DFT results

formula, space group, functional, remark, net magnetic moment μ [Bohr magnetons per atom], observed
LaPtGe, I4_1md, r2SCAN, -, 0.00, -
Mg8V5O16, C2/m, r2SCAN, -, 0.00, -
Pd2Au5, C2/c, r2SCAN, -, 0.00, -
Ca2SbH, P4/nmm, r2SCAN, -, 0.00, -
NbNiRh2, R-3m, r2SCAN, the magnetic order is undecided, 0.12, -
Si(PO4)(OH), P21/c, r2SCAN+rVV10, -, 0.00, -
CoRu3, P-6m2, r2SCAN, -, 0.41, -
RbMgBO3, P2_13, r2SCAN, -, 0.00, -
Sr3Zr2O7, I4/mmm, r2SCAN+rVV10, -, 0.00, -
Th4Ge3N2, I4/mmm, r2SCAN, the magnetic order is undecided, 0.08, -
Fe2Ga3, P-3m1, r2SCAN, the magnetic order is undecided, 0.00, -
YFeO3, R-3c, r2SCAN, -, 0.00, -
MnNiAl2, P4/mmm, r2SCAN, -, 0.71, "Ni0.5Mn0.5Al (alloy, Pm-3m): saturation moment per atom 0.385 μB (4 K, vibrating sample magnetometry)"
AgZn2AlS4, I-42m, r2SCAN, -, 0.00, -
Ca2Pt3O8, R-3m, r2SCAN, -, 0.00, -
Bi2CoFeO6, P4mm, HSE06, -, 0.00, -
CoOs3, P-6m2, r2SCAN, -, 0.41, -
CaY2O4, Fd-3m, r2SCAN, -, 0.00, -
dolomite CaMg(CO3)2, R-3, r2SCAN+rVV10, -, 0.00, -
wurtzite mercury sulfide, -, r2SCAN+rVV10, -, 0.00, -
strontium gallium tantalate (Sr2GaTaO6), I4/m, r2SCAN, -, 0.00, -
KBaBiO4, P4/nmm, r2SCAN, -, 0.00, -
Au2GeSeS2, Cmc2_1, r2SCAN+rVV10, -, 0.00, -
Ni2P2O7, C2/m, r2SCAN+U+rVV10, -, 0.00, -
Li5Cu2Fe5O12, C2, r2SCAN+U, -, 0.00, -
Te2O5, P21, r2SCAN, -, 0.00, -
Y2OsGa3, P6_3/mmc, r2SCAN, -, 0.00, -
CsCu2I3, Cmcm, r2SCAN+rVV10, -, 0.00, -
LiCl·H2O, Cmcm, r2SCAN+rVV10, -, 0.00, -
Y5AsSe4, Immm, r2SCAN, -, 0.00, -
Tm3Zr, P2_1/m, r2SCAN, 4f moments left out; the magnetic order is undecided, 0.00, -
BaAl4Se7, Pc, r2SCAN, -, 0.00, -